DFT results

ordered Mg₀.₂₅Cd₀.₇₅At₂ [No. 121] / DFT (LDA) / energy of formation: -0.66 eV per atom
InB₃P₂As₂ [No. 38] / TM / energy of formation: 0.22 eV per atom
ordered Nb₃Al₀.₅Ga₀.₅ [No. 200] / DFT (LDA) / density of states within about 0.2 eV of the Fermi level: 1.450 states/eV per atom
Ca₂MgNSb [No. 123] / DFT-PBEsol / elastic constant C44: 66.30 GPa / Poisson's ratio (Hill average): 0.177 / longitudinal speed of sound in a polycrystal: 6.001 km/s / transverse speed of sound in a polycrystal: 3.759 km/s / elastic Debye temperature: 452.1 K
Cd2HgZnTe4 [Cm] / DFT-PBEsol / transverse speed of sound in a polycrystal: 1.580 km/s / elastic Debye temperature: 165.3 K
CdSnO₃ [No. 11] / HSEsol / calculated band gap: 2.44 eV [experiment: CdSnO3 (Pnma): band gap 3.0 eV (powder)]
Li₆PO₅I [No. 216] / DSH / calculated smallest direct gap: 8.734 eV
La₂NbAsO₈ [No. 119] / DFT-HSE06 / energy of formation: -2.86 eV per atom
Zn₂ScPd₂ [No. 12] / DFT-PBEsol / mean distance from the Zn site to its 14 nearest neighbours: 2.937 Å
ZrAu₅P [No. 123] / DFT-HSE06 / energy of formation: -0.04 eV per atom
TlYTe₂ [No. 160] / r2SCAN+rVV10 / energy of formation: -1.23 eV per atom
ordered Ir₂Ge₀.₅Si₀.₅ [No. 123] / DFT-PBEsol (remark: without LO-TO splitting) / top optical phonon: 380 cm⁻¹
LiCa₂NTe [No. 123] / DFT-r2SCAN / mean electron mass: 0.32 electron masses
InCdGaF₆ [No. 149], (0001) in-plane biaxial strain of +2.4% / DFT-HSE06 / calculated band gap: 3.54 eV
Hg₂Zn₂STe₂Se [No. 6] / r2SCAN+SOC / volume: 27.8 Å³ per atom
Mg2CdTe2Se [Cmc21] / DFT-PBEsol / volume: 31.3 Å³ per atom
La₂NiPtSi₂ [No. 7] / DFT-HSE06 / calculated band gap: 0.00 eV
Ba₃Br₅Cl [No. 38] / r2SCAN+D3(BJ)-ATM (remark: doubtful) / hole mass (harmonic mean over directions): 1.318 m_e
In3Al4As7 [R3m] / PET-OMat-S (machine-learned potential) (remark: without LO-TO splitting) / top optical phonon: 358 cm⁻¹
W₂AlInO₈ [No. 8] / PET-OMat-S (machine-learned potential) (remark: doubtful: it relaxed to a cell whose proportions differ from the given one's by over 8%) / transverse speed of sound in a polycrystal: 3.515 km/s / elastic Debye temperature: 516.7 K
Al₃GaTeSe₂S [No. 6] / rVV10 / hole mass (harmonic mean over directions): 0.360 m_e / shear modulus (Hill average): 15.79 GPa / Young's modulus (Hill average): 40.14 GPa / highest zone-centre vibration of the computed cell: 430.5 cm⁻¹ / energy of mixing from Ga4TeSe2S and Al4TeSe2S in the Pm structure: -14.88 meV/atom / Poisson's ratio (Hill average): 0.271
CdZn₂Te₃ [No. 9], biaxially strained by +1.5% in the (001) plane, cell otherwise fixed / DFT-HSE06 / calculated band gap: 1.76 eV
ScBiSbInO₆ [No. 146], 2 GPa / DFT (LDA) / calculated band gap: 2.83 eV
HfZrZnIn [No. 139], 10 GPa / DFT-HSE06 / calculated band gap: 0.00 eV
BeZnS2 [P-4m2], +3% biaxial strain in the (001) plane, other dimensions held / TASK / calculated band gap: 4.57 eV
Cu₂CoI₄ [No. 121] / DFT-HSE06 / hole mass (harmonic mean over directions): 0.958 m_e / largest spin moment on one atom: 2.633 μB
ordered Sn₀.₁₂₅Ge₀.₆₂₅Si₀.₂₅ [No. 35], biaxially strained by +4.5% in the (001) plane, cell otherwise fixed / DFT (LDA) / calculated band gap: 0.00 eV
CdZn5STe4Se [Cm] / rev-vdW-DF2 / energy of formation: -0.57 eV per atom
CsAuS2 [P4/mbm] / DFT-r2SCAN / lowest optical phonon at the zone centre (negative if imaginary): 24.89 cm⁻¹ / mean lattice thermal conductivity at 300 K: 4.540 W/(m K) / lattice thermal conductivity across the c axis at 300 K: 1.077 W/(m K) / lattice thermal conductivity along the c axis at 300 K: 11.47 W/(m K) / mean lattice thermal conductivity at 300 K with a single isotope of each element: 4.565 W/(m K)
K₂TlTaSe₄ [No. 121] / r2SCAN+D3(BJ)+SOC / volume: 30.9 Å³ per atom
β-InSe [No. 194], uniaxial [11̄00] strain of +2% / optB88-vdW / energy relative to the unstrained cell: 1.925 meV/atom / uniaxial stress, positive in tension: 0.984 GPa
InGa₃Sb₄Se₄ [No. 8] / HSE06+D3(BJ) / energy of formation: -0.37 eV per atom